Calculated properties

Formula & Symmetry & System & Theory & Remark & Result & measured \\
\hline
Ca3HfZr2N6 & C2/m, monoclinic & nitrogen-site germanium (GeN) (next to 3 Ca, 2 Hf and 1 Zr), 1 of 18 replaced & r2SCAN+D3(BJ)-ATM & - & theoretical maximum gap around the Fermi energy 0.418 eV; theoretical E_LUMO − E_HOMO 0.000 eV & - \\
ScCr2AlS6 & R3, rhombohedral & neutral aluminum-on-chromium antisite defect (AlCr) (site 2 of 2), supercell size: 30 atoms & HSE06 hybrid DFT & - & theoretical maximum gap around the Fermi energy 1.725 eV; theoretical E_LUMO − E_HOMO 1.725 eV; net spin magnetisation per cell 15 Bohr magnetons; maximum site-projected spin moment 3.053 Bohr magnetons & - \\
cuprous mercuric iodide & P-42m, tetragonal & neutral iodine-site vacancy (VI), supercell size: 28 atoms & HSE06 hybrid DFT & - & theoretical maximum gap around the Fermi energy 1.591 eV; theoretical E_LUMO − E_HOMO 0.000 eV & Cu2HgI4 (I-42m): band gap 1.96 eV (film, optical measurement) \\
ordered ZnS0.5Se0.5 & Pm, monoclinic & - & HSE06 hybrid DFT & - & theoretical maximum gap around the Fermi energy 2.595 eV; theoretical E_LUMO − E_HOMO 2.595 eV & - \\
Ta2NbVO10 & Amm2, orthorhombic & - & r2SCAN+D3(BJ)-ATM & - & theoretical maximum gap around the Fermi energy 2.313 eV; theoretical E_LUMO − E_HOMO 2.313 eV & - \\
KHgC2N2I & Cmcm & - & HISS+SOC & - & theoretical maximum gap around the Fermi energy 3.525 eV; theoretical E_LUMO − E_HOMO 3.525 eV & - \\
WMo3S2Se6 & Pm & neutral Se vacancy (site 2 of 6), 24-atom cell & HSE06 hybrid DFT & - & theoretical maximum gap around the Fermi energy 0.674 eV; theoretical E_LUMO − E_HOMO 0.674 eV & - \\
HfTi5N4O6 & Cm, monoclinic & titanium-site germanium (GeTi) (site 2 of 5), 1 of 15 replaced & DD-RSH-CAM & - & theoretical maximum gap around the Fermi energy 3.652 eV; theoretical E_LUMO − E_HOMO 3.652 eV & - \\
Y2VO5 & C2/c, monoclinic & - & GGA-PBEsol & - & theoretical maximum gap around the Fermi energy 2.970 eV; theoretical E_LUMO − E_HOMO 0.115 eV & - \\
α-aluminium oxide & - & aluminum-site iron (FeAl), 1 of 16 replaced & vdW-DF2 & doubtful & theoretical maximum gap around the Fermi energy 2.642 eV & undoped Al2O3 (α, R-3c): band gap 8.8 eV (300 K) \\
magnesium metasilicate post-perovskite & - & magnesium-site hafnium (HfMg), 1 of 12 replaced & AM05 & - & theoretical maximum gap around the Fermi energy 4.537 eV; theoretical E_LUMO − E_HOMO 0.475 eV & undoped MgSiO3 (enstatite, Pbca): band gap 8.8 eV (300 K, normal-incidence specular reflectance) \\
Cd3Zn5Te8 & Cm & Cl substituting for Te (site 6 of 8), 1 in 24 & HSE06 hybrid DFT & - & theoretical maximum gap around the Fermi energy 1.213 eV; theoretical E_LUMO − E_HOMO 0.000 eV & - \\
Cs2TiP2 & Ibam, orthorhombic & - & HSE06 hybrid DFT & - & theoretical maximum gap around the Fermi energy 1.025 eV; theoretical E_LUMO − E_HOMO 1.025 eV & - \\
KAuTe2 & P4/mbm, tetragonal & tellurium-site arsenic (AsTe), 1 of 16 replaced & BEEF-vdW & doubtful & theoretical maximum gap around the Fermi energy 0.352 eV & - \\
Ga2Al3AsSb4 & P1 & P substituting for Sb (site 2 of 4), 1 in 12 & PBE0 & - & theoretical maximum gap around the Fermi energy 1.808 eV; theoretical E_LUMO − E_HOMO 1.808 eV & - \\
AlB2As3 & I-4m2, tetragonal & aluminum-site germanium (GeAl), 1 of 9 replaced & GGA-PBEsol & - & theoretical maximum gap around the Fermi energy 0.251 eV; theoretical E_LUMO − E_HOMO 0.000 eV & - \\